Calculated properties

Formula, Space group, Case, Functional, Remark, Maximum zone-center phonon frequency (no LO-TO splitting) [cm⁻¹], measured
LiYNiSi, F-43m, -, LDA, without LO-TO splitting, 410, -
SrRh2As2, P3221, on the lattice of SrRh2P2, PBEsol, without LO-TO splitting, 397, -
Ta2CoAl3, R-3m, +0.5% uniaxial strain along [11-20], r2SCAN, without LO-TO splitting, 553, -
Ge₄Si₃C, Pm, -3.6% biaxial strain parallel to (100), PET-OMat-S (machine-learned potential), without LO-TO splitting, 570, -
Al₄CuAg₂Ir, P3m1, uniaxially strained by -1.6% along [112̄0], r2SCAN, without LO-TO splitting, 389, -
Cd₂RhMg₃, P4/mmm, -, LDA, without LO-TO splitting, 342, -
SnSbO₂I, I4mm, -, SevenNet-0 (machine-learned potential), without LO-TO splitting, 409, -
CaIrO3-type MgGeO₃, -, -, r2SCAN+D3(BJ), without LO-TO splitting, 764, "MgGeO3 (R-3): highest zone-centre phonon = 722 cm⁻¹ (powder, Raman and infrared spectroscopy)"
Co₂BaSbAs, I4mm, -, PET-OMat-S (machine-learned potential), without LO-TO splitting, 275, -
Al₂Ga₂P₃Sb, C2, same cell size and shape as Ga₂Al₂As₃Sb, HSE06, without LO-TO splitting, 385, -
Ge₅SSe₂Te₂, R3m, -, PET-OMAD-S (machine-learned potential), without LO-TO splitting, 233, -
Ti₆N, P3̄1m, +1.5% biaxial strain parallel to (0001), PET-OMat-S (machine-learned potential), without LO-TO splitting, 535, -
Al₂In₂PAs₃, R3m, under +1.12% shear between [11̄00] and [112̄0], PET-OMat-S+D3(BJ) (machine-learned potential), without LO-TO splitting, 369, -
Sb₂S₂Se, R3̄m, P = 3 GPa, rev-vdW-DF2, without LO-TO splitting, 283, -
MoSi2-type AlAu₂, I4/mmm, -1% biaxial strain parallel to (001), r2SCAN, without LO-TO splitting, 202, -
Zn₂RuLa₃, P4/mmm, -, SevenNet-l3i5 (machine-learned potential), without LO-TO splitting, 129, -
ZnHg₃PbS₅, R3m, same cell size and shape as CdHg₃ZnS₅, PBEsol, without LO-TO splitting, 349, -
Ni₂Nb₂Y, I4/mmm, -, PBEsol, without LO-TO splitting, 260, -
ZrHfCa₂P₄, P2/m, -, r2SCAN, without LO-TO splitting, 335, -
Al₄InN₅, I4̄m2, -, r2SCAN+D3(BJ), without LO-TO splitting, 836, -
laitakarite (Bi4Se3), R-3m, +3% biaxial strain in the (0001) plane, vdW-DF3-opt1, without LO-TO splitting, 148, -
HgCdSe₂, Cm, +0.75% biaxial strain parallel to (001), Stillinger-Weber (force field), without LO-TO splitting, 245, -
NbTaN₂, Pmma, -, PET-OMat-S (machine-learned potential), without LO-TO splitting, 647, -
HgNiYGe₂, I4̄m2, "(001) in-plane biaxial strain of +2.25%, no out-of-plane cell relaxation", HSE06, without LO-TO splitting, 264, -